Task: estimate the r2SCAN+D4 result for (CH4O)2(Br2) (P21/c).
Answer: volume per atom 13.1 Å3/atom

Task: estimate the GGA-PBEsol result for tetragonal SrPd$_2$Si$_2$ (No. 139).
Answer: volume per atom 18.1 Å3/atom

Task: estimate the r2SCAN+rVV10 result for NaCl-type rubidium bromide.
Answer: volume per atom 40.1 Å3/atom
When it is measured, the volume is 40.65 Å³/atom (diffraction).

Q: What does r2SCAN+U give for cubic GeV$_2$O$_4$ (No. 227)?
A: The volume per atom is 10.7 Å3/atom.

Q: What does r²SCAN give for orthorhombic Gd$_3$Co$_7$Ir$_2$B$_6$ (No. 65)?
A: The volume per atom is 11.5 Å3/atom.

Task: estimate the GGA-PBE result for orthorhombic LaIr$_2$BeB (No. 43).
Answer: volume per atom 16.2 Å3/atom

Q: What does HSE give for Ra2LaNbO6 (C2/m)?
A: The volume per atom is 16.6 Å3/atom.

Task: estimate the GGA-PBEsol result for orthorhombic LuZr$_2$Co (No. 63).
Answer: volume per atom 20.1 Å3/atom

Q: What does r2SCAN+rVV10 give for rhombohedral InAlSe$_3$ (No. 160)?
A: The volume per atom is 25.3 Å3/atom.

Task: estimate the r²SCAN result for Pa2Ru3Ge (R-3m).
Answer: volume per atom 17.5 Å3/atom

Q: What does r²SCAN give for hexagonal Ta$_2$Ni$_3$Ge (No. 194)?
A: The volume per atom is 13.2 Å3/atom.

Task: estimate the r²SCAN result for orthorhombic TiVMn (No. 63).
Answer: volume per atom 14.4 Å3/atom

Task: estimate the r²SCAN result for triclinic Li$_8$Cr$_2$O$_9$ (No. 2).
Answer: volume per atom 9.7 Å3/atom

Task: estimate the r²SCAN result for orthorhombic TiNiSi.
Answer: volume per atom 13.0 Å3/atom
As measured, it has a volume of 13.19 Å³/atom (diffraction).

Task: estimate the r2SCAN+U result for monoclinic CoPt$_3$O$_4$ (No. 12).
Answer: volume per atom 12.1 Å3/atom

Task: estimate the r²SCAN result for monoclinic Y$_2$NiReO$_6$ (No. 14).
Answer: volume per atom 11.5 Å3/atom

Q: What does r²SCAN give for rhombohedral Cs$_2$RbAg$_3$P$_2$ (No. 166)?
A: The volume per atom is 31.3 Å3/atom.

Task: estimate the GGA-PBE result for orthorhombic DyPdGa$_2$ (No. 63).
Answer: volume per atom 18.7 Å3/atom

Task: estimate the GGA-PBE result for hexagonal LiAlSn (No. 186).
Answer: volume per atom 22.0 Å3/atom

Task: estimate the r2SCAN+rVV10 result for tetragonal ThZr$_5$Cd$_2$ (No. 123).
Answer: volume per atom 22.9 Å3/atom

Task: estimate the r²SCAN result for cubic MnFeRuSb (No. 216).
Answer: volume per atom 14.4 Å3/atom

Q: What does r²SCAN give for triclinic FeGe$_4$P$_4$ (No. 1)?
A: The volume per atom is 17.3 Å3/atom.

Q: What does r2SCAN+U give for LiLa2MoO6 (P21/c)?
A: The volume per atom is 12.6 Å3/atom.
Experimentally, it has a volume of 12.54 Å³/atom (295 K, diffraction).

Q: What does r2SCAN0 give for cubic RbTlMg$_2$F$_6$ (No. 225)?
A: The volume per atom is 13.3 Å3/atom.